Computed values

Crystal, Symmetry, System, Method, Remark, Result, experiment
CdMg₂S₂Se, Cmc2₁, -, M06, -, "calculated direct gap Eg,dir 4.105 eV", -
M'-LuTaO4, P2/c, +1.2% biaxial strain in the (100) plane, r²SCAN, -, lowest zone-center optical phonon frequency (negative if imaginary) 78.95 cm⁻¹; mean electronic dielectric constant ε∞ 4.376; static refractive index n(0) averaged over directions 2.092, "unstrained LuTaO4 (M'-type fergusonite, P2/a, P2/c): electronic permittivity 4.18 (ceramic, 300 K, infrared reflectivity fit)"
Nb₄Rh₄Bi₃Sb, P4̄3m, -, GGA-PBEsol, without LO-TO splitting, top zone-centre optical mode 217 cm⁻¹, -
Hf₂RhPt₃, P4mm, -, HISS, without LO-TO splitting, top zone-centre optical mode 189 cm⁻¹, -